| Compound | Space group | Case | Functional | Remark | V/N [Å³/atom] | experimental value |
|---|---|---|---|---|---|---|
| sigma-Ni2P2O7 | P21/c | biaxial ε∥ = +1%, (001) plane | PET-OMat-S (machine-learned potential) | not the ground state | 11 | unstrained Ni2P2O7 (P21/c): volume = 10.71 Å³/atom (diffraction) |
| Hf2SnO6 | Immm | - | r2SCAN | - | 11 | - |